{"formula": "AlVO4", "sg": "C2221, no. 20", "xc": "r²SCAN+U", "volume [Å³ per atom]": 20.3}
{"formula": "InGa2P3", "sg": "Cmc21", "xc": "r²SCAN+rVV10", "volume [Å³ per atom]": 21.7}
{"formula": "Cd4AsPI2", "sg": "Pc, no. 7", "xc": "r²SCAN+rVV10", "volume [Å³ per atom]": 32.4}
{"formula": "Co2AlGe2", "sg": "P-4c2, no. 116", "xc": "r²SCAN+rVV10", "volume [Å³ per atom]": 13.3}
{"formula": "3R-CuInO2", "xc": "r²SCAN+rVV10", "volume [Å³ per atom]": 13.6, "experimental value": "volume = 13.60 Å³/atom (diffraction)"}
{"formula": "PbLaInTe3", "sg": "Imm2, no. 44", "xc": "r²SCAN+rVV10", "volume [Å³ per atom]": 35.2}
{"formula": "Cs4MgBi2", "sg": "R-3m, no. 166", "xc": "r2SCAN meta-GGA", "volume [Å³ per atom]": 59.6}
{"formula": "(As2)(As4S4)", "sg": "P-4m2", "xc": "HSE06+D3", "volume [Å³ per atom]": 29.7}
{"formula": "In4GaPb5", "sg": "P4/mmm", "xc": "DFT (PBEsol)", "volume [Å³ per atom]": 27.1}
{"formula": "HgCdZn", "sg": "Ama2, no. 40", "xc": "r²SCAN+rVV10", "volume [Å³ per atom]": 19.8}
{"formula": "CsYHf2O6", "sg": "P2/m, no. 10", "xc": "r²SCAN0", "volume [Å³ per atom]": 18.5}
{"formula": "Yb4Bi3", "sg": "I-43d, no. 220", "xc": "DFT (PBEsol)", "volume [Å³ per atom]": 29.4}
{"formula": "RaSiO3", "sg": "C2/c, no. 15", "xc": "r2SCAN meta-GGA", "volume [Å³ per atom]": 18.3}
{"formula": "YAuO2", "sg": "R-3m, no. 166", "xc": "r²SCANh", "volume [Å³ per atom]": 16.4}
{"formula": "LiGaTi2O6", "sg": "C2/m, no. 12", "xc": "DFT (PBEsol)", "volume [Å³ per atom]": 10.8}
{"formula": "Ga4OSe4", "sg": "R-3m", "xc": "r2SCAN meta-GGA", "volume [Å³ per atom]": 24.3}
{"formula": "Zn4Si8O17(BO3)2", "sg": "C2", "xc": "r2SCAN meta-GGA", "volume [Å³ per atom]": 14.3}
{"formula": "HgTe2", "sg": "Pa-3", "xc": "r²SCAN+rVV10", "volume [Å³ per atom]": 31.6}
{"formula": "InGaAl5Sb6As", "sg": "P1, no. 1", "xc": "r2SCAN meta-GGA", "volume [Å³ per atom]": 29.0}
{"formula": "chalcopyrite BeSiN2", "xc": "r²SCANh", "volume [Å³ per atom]": 8.3, "experimental value": "BeSiN2 (Pna21): volume = 8.36 Å³/atom (diffraction)"}
{"formula": "Rb4LiSn8TeBr19", "sg": "P2, no. 3", "xc": "HSEsol", "volume [Å³ per atom]": 31.6}
{"formula": "TlAlGe2O6", "sg": "I41/a", "xc": "r2SCAN meta-GGA", "volume [Å³ per atom]": 16.2}
{"formula": "HfNb4N", "sg": "P4/nmm, no. 129", "xc": "r2SCAN meta-GGA", "volume [Å³ per atom]": 16.1}
{"formula": "Pd2PtGe6", "sg": "P4/mbm, no. 127", "case": "nonmagnetic calculation", "xc": "r2SCAN meta-GGA", "volume [Å³ per atom]": 17.6}